Crystal  Symmetry  System  Method  Remark  Result  expt.
Pb$_{2}$HgSTe$_{2}$  P3m1  -  RPBE  -  ΔH$_{f}$ -0.2 eV per atom  -
δ′-NbN  P63/mmc  -1% biaxial strain in the (10-10) plane  GGA-PBEsol  -  unit-cell parameter c 5.451 Å; mass per unit volume 8.633 g/cm^3; nearest-neighbor distance averaged over all atoms 2.178 Å; minimum distance from N to its nearest neighbors 2.178 Å; maximum first-shell bond length around nitrogen 2.190 Å; out-of-plane strain normal to (10-10) 0.640 %  unstrained NbN (phase not stated): density = 8.4 g/cm³ (298 K); unstrained NbN (δ', anti-NiAs type, P63/mmc): a = 2.967, c = 5.547 Å
calcite-type vanadium borate  R-3c  alternating spin-up and spin-down (0001) planes  GGA-PBE  -  a-axis length 4.637 Å; unit-cell parameter c 14.68 Å; mass per unit volume 3.999 g/cm^3; nearest-neighbor distance averaged over all atoms 1.515 Å  VBO3 (R-3c): a = 4.573, c = 14.32 Å (diffraction)
Ti$_{5}$Te$_{2}$Se$_{2}$  C2/m  ε$_{biax}$ = -2.4% in the (100) plane  PET-OMAD-S (machine-learned potential)  -  cell volume per atom 18 Å^3/atom  -
intermetallic AuGaAl  F-43m  -  SevenNet-l3i5 (machine-learned potential)  -  ΔH$_{f}$ -0.3 eV per atom  -
CuGe$_{2}$SnO$_{5}$  P3m1  +1.5% uniaxial deformation along [1-100], cell otherwise fixed  rev-vdW-DF2  -  near-Fermi-level density of states (DOS, window half-width ≈ 0.2 eV) 0.269 states/eV per atom; elastic strain energy 1.559 meV per atom; uniaxial stress (tension positive) 2.476 GPa  -
TaNb$_{5}$AsP$_{5}$  Cm  -  PET-MAD-S 1.6 (machine-learned potential)  -  compression modulus 168 GPa  -
SrNi$_{2}$Ge$_{2}$ (strontium nickel germanide)  I4/mmm  at 9 gigapascals  SevenNet-0 (machine-learned potential)  -  cell volume per atom 16 Å^3/atom  -
MoGeSi  I4mm  ε$_{biax}$ = +1.6% in the (001) plane  GGA-PBEsol  -  cell volume per atom 14 Å^3/atom  -
intermetallic Ag$_{2}$In$_{2}$Sn  Cm  (100) plane strained biaxially by +2%, remaining dimensions unchanged  GGA-PBEsol  -  nearest-neighbor distance averaged over all atoms 3.002 Å; minimum distance from In to its nearest neighbors 2.967 Å; maximum first-shell bond length around indium 3.552 Å  -
high-temperature clinoenstatite (MgSiO3)  C2/c  -  r²SCAN  -  minimum distance from Mg to its nearest neighbors 2.002 Å; maximum first-shell bond length around magnesium 2.292 Å  -
TaZrS$_{3}$Te  P3m1  at 0.5 gigapascals  r2SCAN+rVV10  -  near-Fermi-level density of states (DOS, window half-width ≈ 0.2 eV) 0.526 states/eV per atom  -
ordered Mg$_{0.25}$Hg$_{0.25}$Zn$_{0.5}$S  P3m1  ε$_{biax}$ = -2.4% in the (0001) plane  HSE06@PBE  -  computed minimum direct band gap 1.812 eV  -
hexagonal cadmium sulfide  -  -  GW (G₀W₀@PBE)  -  computed minimum direct band gap 1.803 eV  band gap = 2.42 eV
L11 NiCu  -  -  GGA-PBEsol  without LO-TO splitting  ω$_{max}$(Γ) 298 cm⁻¹  -
Cs2NaAuCl6  I4/mmm  -  GGA-PBEsol  doubtful  harmonic average of the effective mass of holes over crystal directions 2.260 m0  -